| Compound | Space group | Case | Theory | Remark | Calculated minimum direct energy gap [eV] | experiment |
|---|---|---|---|---|---|---|
| beta-tridymite silicon(IV) oxide | - | (0001) biaxial strain, ε_∥ = +2.4%, ε_⊥ = 0 | DFT-PBEsol | - | 5.178 | unstrained SiO2 (P42/mnm): optical gap 8.75 eV (single crystal, 290 K, optical absorption threshold) |
| S7SeW4 | P3m1 | -1% [11-20] uniaxial strain | GFN1-xTB (tight binding) | doubtful: it relaxed to a cell whose proportions differ from the given one's by over 8% | 1.562 | - |
| W2S3Te | Imm2 | -0.5% uniaxial strain along [100] | rev-vdW-DF2 | - | 0.614 | - |
| Br4CaCd | C2/m | fixed CaCdCl4 cell | HSEsol | - | 4.155 | - |